Calculated properties

1. CF3* dissociation to CF2* + F* at the (110) surface of molybdenum: r²SCAN+rVV10//rev-vdW-DF2 (remark: the same calculation in rev-vdW-DF2 missed its lab check; further bonds break past the saddle) activation barrier from the adsorbed reactant 0.14 eV
2. monoclinic polymorph of HfO2 (space group P21/c), clamped to the polar phase's (101) plane at +3% biaxial strain, in its own lowest orientation: r²SCAN+rVV10 density 10.651 g/cm³, effective polar phonon frequency 354 cm-1
3. Al2O3 (amorphous) on Ga2O3(-201) (β phase), Al atom (bonded to 3 O at 1.79 to 1.86 Å and 1 Al at 2.63 Å; 1.6 Å from the defect's centre; 4.7 Å into the amorphous Al2O3 from the interface) at an O vacancy (charge 0; 5.4 Å into the amorphous Al2O3 from the interface) in a stack: PBEsol ΔSCF on HSE06 geometries (remark: atoms' shifts narrowly missed their lab check; one small model of the interface; the glass has partly ordered; the frozen core made Al's shifts 12% off in test molecules) core-level Al 2p binding-energy shift (relative to the same atom without the defect) -1.14 eV, initial-state part of the Al 2p shift (relative to the same atom without the defect) -0.64 eV, final-state (screening) part of the Al 2p shift (relative to the same atom without the defect) -0.50 eV
4. AsPd5 in No. 12, r2SCAN structure, axes a < b < c: r²SCAN + Boltzmann transport with a constant relaxation time (remark: this method missed its lab check on Hall coefficients for a constant mean free path) ordinary weak-field Hall coefficient at 295 K (negative if electron-like) (averaged over directions) -0.794 ×10⁻¹⁰ m³/C
5. amorphous Ta2O5, one He atom, at one cell's bottleneck, in a ring of 6 Ta and 6 O atoms, centred 1.83 Å from the nearest atom of the undisturbed glass, closest contact He to O 2.04 Å: r²SCAN+rVV10 (remark: not checked against measurements; a learned potential made the glass) barrier to permeation (highest point of the easiest path through the glass, relative to the free gas) 0.98 eV, barrier to diffusion (highest point of the easiest path through the glass, relative to the lowest site) 1.04 eV, zero-point correction to the barrier to permeation 0.08 eV
6. Σ67 (337) symmetric tilt grain boundary with a [1-10] tilt axis in fcc iridium: RPBE (remark: the same calculation in r2SCAN missed its lab check) grain boundary energy 1.282 J/m²
7. sixfold-coordinated site on ScF3(100), reaction Sc* + 3 F* + SiCl4(g) → Sc vacancy + ScF2Cl(g) + SiFCl3(g) at a top Sc atom (originally bonded to 6 F), 1.62 nm² cell: RPBE//r²SCAN+rVV10 (remark: r2SCAN+rVV10 missed its lab check on which materials etch; includes a rearrangement of the surface; the vacancy's form may be peculiar to r2SCAN+rVV10) overall reaction energy per atom removed 3.87 eV
8. amorphous In-Ga-Zn-O (In:Ga:Zn = 1:1:4), Zn atom (bonded to 4 O at 1.95 to 2.03 Å), defect-free, quenched sample 1: LAK on r²SCAN geometries (remark: such values missed their lab check; a learned potential made the glass; the sign means little, as η is near 1) quadrupole coupling C_Q of ⁶⁷Zn -16.3 MHz
9. 4H-CSi, N in an interstitial position, 4H polytype, charge +1, C1 but nearly Cs symmetry: DFT (r2SCAN) bond length N-C (at the defect) 1.323 Å, net spin moment 0 μB
10. initially clean monoclinic ZrO2(-111) with 10.5 HF per nm² adsorbed, 1.33 nm² cell: r²SCAN+rVV10 (remark: a rebuilt layer, which a real surface needn't reach) highest occupied level of the slab (relative to vacuum) -7.04 eV, lowest unoccupied level of the slab (relative to vacuum) -2.98 eV
11. gas-phase dissociative ionization e⁻ + SiCl2(SMe2) → SiCl2⁺ + Me2S + 2 e⁻: PBE0-D3(BJ)//ωB97X-D3(BJ) (remark: not checked against measurements) thermochemical threshold energy at 0 K 10.34 eV
12. B2 LuZn: DFT (PBEsol) lattice constant a 3.430 Å; vs experiment: a = 3.491 Å (diffraction)
13. process RuOF4(g) + e⁻ → RuF4(g) + O⁺(g) + 2e⁻: r²SCAN-D4//ωB97X-D3(BJ) (remark: not checked against measurements) thermochemical threshold energy at 0 K 17.48 eV
14. La dopant on the Ba sublattice at the (100)-plane 180° domain wall in tetragonal BaTiO3, with a and b clamped to SrTiO3, charge +1, defect at (0, 0, 0) of the non-polar parent's cell, one defect per 65 Å² of wall, wall moving held flat: LDA on r²SCAN+rVV10 geometries (remark: not checked against measurements; the defect partly reverses its neighbours; uncorrected for its images' field, which can attract the wall; may not be converged with the cell's length) barrier for the wall to step through the defect (easier direction) 0.247 eV, barrier for the wall to step through the defect (harder direction) 0.369 eV, highest overall climb for the wall to pass the defect (easier direction) 0.369 eV, highest overall climb for the wall to pass the defect (harder direction) 0.370 eV
15. gas-phase ion-pair formation e⁻ + SbCl2(OMe) → SbCl(OMe)⁺ + Cl⁻ + e⁻: ωB97M-V//ωB97X-D3(BJ) (remark: not checked against measurements) thermochemical threshold energy at 0 K 7.59 eV
16. fluorinated alpha-Al2O3(0001), 10.2 F/nm², reaction Al* + F* + HI(g) → AlI* + HF(g) at a top Al atom (originally bonded to 3 F and 3 O), in a rebuilt form of the surface, 1.37 nm² cell: HSE06-D3(BJ)//r²SCAN+rVV10 (remark: not checked against measurements; the starting site has a lower form; the surface has many rebuilt forms, and lower ones may exist) reaction energy of the ligand's uptake 0.00 eV